Calculated properties

1. TiMoCoAl (Pmmm): PET-OMat-S (machine-learned potential) E_f -0.27 eV per atom
2. NbMoSe2S2 (P3m1, No. 156): PET-MAD-S 1.6 (machine-learned potential) (remark: doubtful: it includes the strain energy of another functional's geometry) E_f -0.96 eV per atom
3. ordered GaTe0.5Se0.5 (P-6m2, No. 187), 5% unlike-species pairs, P-6m2 ordering: PBE+rVV10L (remark: doubtful: it includes the strain energy of another functional's geometry) E_f -0.41 eV per atom
4. RuWCN (Pmm2, No. 25): MS2 (remark: doubtful: it includes the strain energy of another functional's geometry) E_f 0.34 eV per atom
5. TiCoCu (Imma, No. 74): optB88-vdW (remark: doubtful: it includes the strain energy of another functional's geometry) E_f -0.14 eV per atom
6. Ti6InAlC2 (P4/mmm, No. 123): PET-OMAD-S (machine-learned potential) E_f -0.64 eV per atom
7. Ca2SnS4 (Ama2, No. 40): PBE E_f -1.34 eV per atom
8. ZrPtPd2Ge2 (P2/m): PET-OMAD-S (machine-learned potential) E_f -0.56 eV per atom
9. NaTi4Ni3O12 (Im-3, No. 204): PBE+U E_f -2.57 eV per atom
10. PbVNAs (P3m1): PBE E_f -0.16 eV per atom
11. MnFe2Pt9 (P4/mmm): PBE E_f -0.24 eV per atom
12. PtS2 (P6_3mc, No. 186): LDA E_f -0.53 eV per atom [lab value: PtS2 (P-3m1): formation enthalpy -26.64 kcal/mol (298 K)]
13. CuAl2-type Ta2Ni (I4/mcm): PBEsol (remark: doubtful: it includes the strain energy of another functional's geometry) E_f -0.26 eV per atom
14. PdCo4Si10 (I4/mmm): MACE-MPA-0 (machine-learned potential) E_f -0.43 eV per atom
15. MgPt (Pm-3m): r2SCAN E_f -0.90 eV per atom [lab value: MgPt (P213): formation enthalpy -157 kJ/mol (give or take 0.022, at 298 K, by solution calorimetry)]
16. cubic Si3N4: SevenNet-l3i5 (machine-learned potential) E_f -0.99 eV per atom [lab value: formation enthalpy -776 kJ/mol (powder, oxide melt drop solution calorimetry)]
17. SnPbSi14 (P-42m, No. 111): SCAN (remark: doubtful: it includes the strain energy of another functional's geometry) E_f 0.13 eV per atom
18. GaAl3Sb2As2 (Amm2, No. 38): PBE+D4 E_f -0.22 eV per atom
19. PdNi3GeSi3 (Pm, No. 6): PBE (remark: doubtful: it includes the strain energy of another functional's geometry) E_f -0.43 eV per atom
20. InAlO3 (Pm-3m, No. 221): LDA (remark: doubtful: it includes the strain energy of another functional's geometry) E_f -2.14 eV per atom
21. MnFe6Co (P4/mmm, No. 123): PBE E_f 0.02 eV per atom
22. ZrTiGe2S8 (Immm): r2SCAN (remark: doubtful: it includes the strain energy of another functional's geometry) E_f -0.79 eV per atom
23. In5Al2NAs6 (Imm2, No. 44): PET-OMAD-S+D3(BJ) (machine-learned potential) E_f -0.11 eV per atom
24. InBN2 (P-6m2, No. 187): LDA (remark: doubtful: it includes the strain energy of another functional's geometry) E_f 0.83 eV per atom